HSE06@PBE predicts that TaSbO5 in Pm has a calculated band gap Eg of 3.28 eV.
HSE06 hybrid DFT predicts that PbSnSeTe in R3m has a calculated band gap Eg of 0.39 eV.
Measurements on unstrained AgBiS2 (phase not stated) find a band gap of 0.9 eV (reflectivity). HSE06@PBE predicts that AgBiS2 (silver bismuth sulfide) in R-3m (+2.4% [11-20] uniaxial strain) has a calculated band gap Eg of 0.87 eV.
revPBE predicts that Nb2ZrMoO8 (niobium zirconium molybdenum oxide) in Pmm2 (uniaxial ε_[010] = +3%, ε⊥ = 0) has a calculated band gap Eg of 0.00 eV.
DFT (PBE) gives In4Ga3BN8 in Pm a calculated band gap Eg of 0.31 eV.
HSE06@PBE predicts that TlGaSeTe in Fmmm has a calculated band gap Eg of 0.87 eV.
HSE06@PBE predicts that GeSbSe in Pnna has a calculated band gap Eg of 1.33 eV.
DFT-LDA predicts that Pd2InP in Pmn21 has a calculated band gap Eg of 0.00 eV.
HSEsol gives LuBiIn2O6 (lutetium bismuth indium oxide) in P-3m1 a calculated band gap Eg of 2.11 eV.
optB88-vdW predicts that ordered ZrSe1.5Te0.5 in P3m1 has a calculated band gap Eg of 0.00 eV.
DFT (PBE) gives InAl3O6 in R3 (+0.8% biaxial strain in the (0001) plane) a calculated band gap Eg of 3.61 eV.
When Ba0.5Sr0.5TiO3 (alloy, Pm-3m) is measured, the band gap is 3.46 eV (film, optical absorption edge). DFT (PBE) predicts that ordered Ba0.5Sr0.5TiO3 in P4/mmm (at 1.5 gigapascals) has a calculated band gap Eg of 1.80 eV.
HSE06@PBE predicts that Ba2ZnB6O12 in R-3 has a calculated band gap Eg of 6.59 eV.
HSE06@PBE predicts that In5GaTe2Se4 in P3m1 (remark: doubtful: the gap is so narrow that the bands may be crossed or inverted) has a calculated band gap Eg of 0.14 eV.
vdW-DF2 predicts that YLuO3 (yttrium lutetium oxide) in R-3c has a calculated band gap Eg of 3.32 eV.
DFT (PBE) predicts that MgPb4Se3Te2 in Cm (shear strain of +2.25% between the [100] and [010] directions) has a calculated band gap Eg of 0.74 eV.